Formula	Space group	Method	Volume [Å³ per atom]	lab value
cubic Ca4IrIn	F-43m	PBEsol	28.2	-
trigonal Li19Ga8C48	P-3m1	r2SCAN+rVV10	10.0	-
tetragonal BiCuOTe	P4/nmm	HSE06	19.5	-
wurtzite SiC	-	r2SCANh	10.3	volume 10.34 Å³/atom (diffraction)
monoclinic HfZr2C2	C2/c	r2SCAN	15.5	-
rhombohedral Mg24Pt16Zn9	R3m	r2SCAN	17.1	-
orthorhombic AlO(OH)	Pnma	r2SCAN	7.5	AlO(OH) (Pmn21): volume 7.05 Å³/atom (diffraction)
monoclinic Ag2MgSiO4	Pc	r2SCAN+rVV10	12.8	-
orthorhombic La3Ge2Si	Pnma	r2SCAN	26.6	-
tetragonal BaNd2PdO5	P4/mbm	r2SCAN+rVV10	14.9	volume 14.88 Å³/atom (diffraction)
ZnGa7Al7PbAs16	C2	HSE06	23.4	-
monoclinic La2ZnNiO6	P21/c	r2SCAN+U	11.5	-
cubic Th4Ru3	I-43d	r2SCAN	24.5	-
cotunnite-type CaH2	Pnma	r2SCAN	11.8	volume 12.23 Å³/atom (293 K, diffraction)
orthorhombic LiBe2BS4	Pmn21	HSE06	14.6	-
La3Y2Hf5N10	C2/m	r2SCAN	13.8	-
rhombohedral TiSnO3	R-3	HSE06	17.1	-
monoclinic CaTh(PO4)2	Pc	r2SCAN	12.1	-
orthorhombic Li2PdBr4	Cmce	r2SCAN+rVV10	22.9	-
Rh4AuSb12	Im-3	r2SCAN	23.9	-
trigonal MoBTe3	P-3m1	r2SCAN+D4	23.9	-
MnSn2O6	P42/mnm	r2SCAN+U	11.1	-
trigonal KNaZn2P2	P-3m1	r2SCAN+rVV10	21.6	-
monoclinic W2ReSi6	C2/m	r2SCAN	13.3	-
triclinic Y7Cu16TiO32	P1	r2SCAN+U	10.7	-
monoclinic Bi10MnTe7	C2/m	r2SCAN+rVV10	33.9	-
Ba2MnCu2	P-3m1	r2SCAN+rVV10	31.0	-
monoclinic W2Te3	C2/m	rev-vdW-DF2	25.0	-
tetragonal SrSn4As5	I4/m	r2SCAN	25.0	-
tetragonal Ba2TaO4	I4/mmm	r2SCAN	16.0	-
Ba3NiAs2Cl4	P21/m	r2SCAN+rVV10	32.5	-
orthorhombic Ni8PdPt3Ir4O32	Pmm2	r2SCAN	10.2	-